Calculated properties

| Crystal | Symmetry | System | Theory | Atomic volume [Å^3/atom] | lab value |
|---|---|---|---|---|---|
| intermetallic YZnSn2 | P4/nmm | - | HSE06 hybrid DFT | 23 | - |
| Zn2PCl2 | C2/m | - | DFT (PBEsol) | 20 | - |
| Cd4ZnSeTe4 | R3m | - | Stillinger-Weber (force field) | 31 | - |
| Cu2GeTe3 | Imm2 | (010) plane strained biaxially by +1% | PET-MAD-S 1.6 (machine-learned potential) | 27 | - |
| Mo | - | uniaxial strain ε = +1.5% along [001] | LAK | 16 | unstrained Mo (Im-3m): volume = 15.57 Å³/atom (diffraction) |
| Si7C | Pmm2 | - | r2SCAN meta-GGA | 17 | - |
| calcium zinc germanide (CaZnGe) | P6_3/mmc | - | r2SCAN meta-GGA | 22 | - |
| ordered InSe2.5S0.5 | P1 | uniaxial strain ε = +2% along [001] | DFT-LDA | 26 | - |
| ordered In0.25Ga0.75N | R3m | - | HSE06 hybrid DFT | 12 | - |
| K2NiF2Br2 | C2/m | - | r2SCAN meta-GGA | 22 | - |
| tantalum germanide (Ta2Ge) | I4/mcm | - | r2SCAN meta-GGA | 17 | - |
| TiP-type ZrAs | - | under an applied pressure of 10 GPa | SCAN | 19 | ZrAs (P63/mmc) at ambient pressure: volume = 20.16 Å³/atom (diffraction) |
| intermetallic SrPt3Ga4 | P4/mmm | - | N12 | 19 | - |
| magnesium lead sulfide (MgPbS2) | P6_3mc | - | r2SCAN+rVV10+SOC | 25 | - |
| intermetallic Co4MnFe3 | Im-3m | - | HSE06 hybrid DFT | 12 | - |
| intermetallic PdCuZn2 | P4/mmm | - | DFT (PBEsol) | 13 | - |
| Zn3S2Te | R3m | - | DFT (PBEsol) | 22 | - |
| KBrF2 | R-3m | - | r2SCAN meta-GGA | 24 | - |
| MoSTe | R3m | - | r2SCAN+rVV10 | 21 | - |
| NbRu2Ni | P4/mmm | - | HSE06 hybrid DFT | 13 | - |
| rubidium sodium hydride (RbNa2H3) | Immm | uniaxial strain ε = +0.75% along [001] | rSCAN | 18 | - |
| calcite-type GaBO3 | R-3c | - | TM | 9 | volume = 8.53 Å³/atom (100 K, diffraction) |
| Au2ZnSiS2Te2 | C2 | - | HSE06 hybrid DFT | 27 | - |
| indium zinc arsenide (InZnAs2) | P2/m | - | r2SCAN+SOC | 22 | - |
| Mg2Sb3As | C2 | - | SevenNet-0 (machine-learned potential) | 29 | - |
| barium indium antimonide (BaIn2Sb) | P4mm | - | r2SCAN meta-GGA | 34 | - |
| 8H-ZnS | P6_3mc | (11-20) plane strained biaxially by +1.6% | r2SCAN meta-GGA | 20 | unstrained ZnS (8-layer polytype, P63mc): volume = 19.71 Å³/atom (diffraction) |
| InSiTe3 | P-31m | (0001) plane strained biaxially by +0.8% | DFT-LDA | 30 | - |
| Cu2InGaTe2Se2 | P1 | - | HISS | 26 | - |
| ordered Ga0.5Al0.5N | P-4m2 | (001) plane strained biaxially by +1.6% | r2SCAN meta-GGA | 11 | - |
| ZrSi5C6 | R3 | - | DFT (PBEsol) | 11 | - |
| Mg2Zn2S3Se | P3m1 | -1% uniaxial strain along [11-20] | DFT-LDA | 21 | - |